DFT results

orthorhombic NiSi<sub>4</sub>Ti<sub>3</sub> [Pmc2<sub>1</sub>, no. 26], -0.5% biaxial strain in the (001) plane by PET-MAD-S 1.6 (machine-learned potential) => volume 14.1 Å³/atom
hexagonal zinc sulfide, +1.5% biaxial strain in the (10-10) plane by PBEsol+D3 => volume 19.0 Å³/atom; vs expt.: unstrained ZnS (P63mc): volume 19.81 Å³/atom (diffraction)
monoclinic Si<sub>5</sub>Sn [P2<sub>1</sub>/m, no. 11], -1% biaxial strain in the (001) plane by r²SCAN => volume 21.9 Å³/atom
rhombohedral MoNa<sub>2</sub>O<sub>6</sub>Si [R-3, no. 148] by PET-OMAD-S (machine-learned potential) => volume 9.9 Å³/atom
trigonal Ga<sub>2</sub>In<sub>2</sub>SSe<sub>3</sub> [P3m1, no. 156] by PBE+D3(BJ) => volume 26.0 Å³/atom
orthorhombic As<sub>3</sub>N<sub>5</sub> [Imm2, no. 44], +2.4% biaxial strain in the (100) plane by GGA-PBEsol => volume 11.9 Å³/atom
Tl2Ga2SeTe3 [Fmm2], +2% biaxial strain in the (100) plane by GGA-PBEsol => volume 29.3 Å³/atom
tetragonal AlCa<sub>2</sub>NbO<sub>6</sub> [P4/mmm, no. 123] by GGA-PBEsol => volume 11.5 Å³/atom
A15 Cr<sub>3</sub>Pt, started as Pm-3n by r²SCAN => volume 12.4 Å³/atom; vs expt.: volume 13.03 Å³/atom (diffraction)
CoPtNi [Imm2] by EAM (force field) => volume 12.0 Å³/atom
monoclinic PdPtSe<sub>2</sub> [C2/m, no. 12] by DFT-LDA => volume 18.7 Å³/atom
CdZn2S3 [R3], -1% biaxial strain in the (0001) plane by GGA-PBE => volume 21.8 Å³/atom